r2SCANh run on millerite (NiS) in R3m (remark: in its own antiferromagnetic order) finished: net spin moment = 0.00 Bohr magnetons per atom
PBE0 run on α-USi2 (remark: in its own antiferromagnetic order) finished: net spin moment = 0.00 Bohr magnetons per atom
revTPSS run on triclinic CuWO4 (remark: in its own antiferromagnetic order) finished: net spin moment = 0.00 Bohr magnetons per atom
LDA run on hexagonal FeGe in P6/mmm (remark: in its own antiferromagnetic order) finished: net spin moment = 0.00 Bohr magnetons per atom [observed: FeGe (cubic B20, P213): saturation moment per atom = 0.5 μB]
rVV10 run on marcasite-type FeSe2 finished: net spin moment = 0.00 Bohr magnetons per atom
PBE0 run on BaDy2CuO5 in Pnma (remark: in its own antiferromagnetic order; 4f moments left out) finished: net spin moment = 0.00 Bohr magnetons per atom
r2SCANh run on GdAg2 in I4/mmm (remark: in its own antiferromagnetic order) finished: net spin moment = 0.00 Bohr magnetons per atom
vdW-DF2 run on C15 ZrMo2 in Fd-3m finished: net spin moment = 0.00 Bohr magnetons per atom
revPBE+D3 run on lanthanum orthoferrite (LaFeO3) (remark: in its own antiferromagnetic order) finished: net spin moment = 0.00 Bohr magnetons per atom [observed: saturation moment per atom = 0.0088 μB (orthorhombic perovskite, single crystal, in a saturating field, weak ferromagnetic moment of canted antiferromagnet)]
PBEsol run on FeBr2 in P-3m1 (remark: in its own antiferromagnetic order) finished: net spin moment = 0.00 Bohr magnetons per atom [observed: saturation moment per atom = 1.416 μB (in a saturating field, 4.2 K, magnetization above the metamagnetic transition at 3.15 T)]
revPBE run on delafossite CuFeO2 in R-3m (remark: in its own antiferromagnetic order) finished: net spin moment = 0.00 Bohr magnetons per atom [observed: saturation moment per atom = 1.25 μB (delafossite, rhombohedral, powder, in a saturating field, 8 K, pulsed-field magnetization)]
r2SCAN run on cubic CrN (remark: in its own antiferromagnetic order) finished: net spin moment = 0.00 Bohr magnetons per atom